compound; space group; system; functional; remark; result; observed
(111)-oriented MnP-type nickel monosilicide surface; Pnma; -; r²SCAN; -; r2SCAN E_ads(H2, molecular) -0.65 eV; -
(001)-oriented Zr2Nb2C3 surface; C2/m; -; PET-MAD, on structures that it relaxed and DFT didn't; on (001), next to Nb and Zr; co-adsorption energy of neighbouring H2O fragments from a machine-learning interatomic potential at its own optimised geometries -3.99 eV; -
(10-1)-oriented Ti5VC6 surface; C2/m; -; r²SCAN; -; electron work function 4.29 eV; -
Ag3BiSe4; C2/m; neutral Se vacancy; r²SCAN+rVV10; -; change in net spin moment caused by a single vacancy 0.00 Bohr magnetons; -
alpha-lithium aluminum oxide; -; -; HSE06+D3; -; magnetization M 0.00 μB per atom; -
Cd8Zn3PtTe12; P1; -; r²SCANh; -; magnetization M 0.00 μB per atom; -
(010)-oriented VCoAl surface; Cmcm; -; r²SCAN; -; electron work function 4.82 eV; -
orthorhombic perovskite scandium aluminate; -; -; r²SCAN; -; "Wulff shape elongation 1.028; Wulff shape flatness 1.1; weighted surface energy of the Wulff shape 1.77 J/m2; ΔEf (5 nm particle) -3.438 eV/atom; degree of sphericity of the equilibrium crystal habit 0.94"; -
Sc35CuSb18P18; P3m1; -; r²SCAN; -; V/N 21.9 Å³ per atom; -
hafnium monochloride; R-3m; -; r²SCAN+rVV10; -; magnetization M 0.00 μB per atom; -
rubidium metaarsenite; Pbcm; -; r²SCAN; -; V/N 19.9 Å³ per atom; volume = 19.13 Å³/atom (diffraction)
Ba4Cu2Si21; Ama2; -; r²SCAN; -; "shear modulus 61 GPa; Young's modulus 146 GPa"; -
Ni4Ga3Ge; R3; -; r²SCAN, from the Fermi surface; -; average plasma frequency 4.15 eV; -
(100)-oriented Sc2AgGe2 surface; P4/mbm; -; r²SCAN; -; electron work function 3.98 eV; -
ZrNb3C4; R-3m; (01-18) surface; GGA-PBEsol; -; γ_surf 1.73 J/m2; -
Ni6SiS2; I4mm; -; r²SCAN; -; V/N 11.9 Å³ per atom; -
Sr3Au4Ge4; Immm; -; linear response in r²SCAN; -; EPC constant λ calculated with r2SCAN 0.66; -
scandium monocarbide; I4/mmm; -; r²SCAN; -; "D_calc 3.37 g/cc; energy above the lowest-energy combination of other phases 401 meV/atom; cohesive energy 6.01 eV/atom; D(EF) 0.36 per eV per atom"; ScC (Fm-3m): density = 3.59 g/cm³
ZrGeTe4; Cmc21; -; r²SCAN+rVV10; -; formation energy of the most stable exchange antisite pair 0.82 eV; -
Tl2BaTe2; R-3m; -; optB86b-vdW; -; "D_calc 6.93 g/cc; energy above the lowest-energy combination of other phases 19 meV/atom"; -
CuNbTe2; P21/m; -; r²SCAN; -; calculated electronic band gap 0.00 eV; -
(21-31)-oriented Sr2Mg12Pt7 surface; P-6; -; r²SCAN; -; γ_surf 1.05 J/m2; -
Ti2TaSi6; C222; -; r²SCAN; -; magnetization M 0.00 μB per atom; -
Li6V2O7; C2/c; -; r²SCAN+rVV10; -; B0 131 GPa; -